Within rev-vdW-DF2, hexagonal MoTe2 (-0.75% biaxial strain in the (0001) plane) is found to have a calculated band gap E_g of 0.73 eV. Experimentally, unstrained MoTe2 (P63/mmc) has a band gap of 0.94 eV (room-temperature photoluminescence).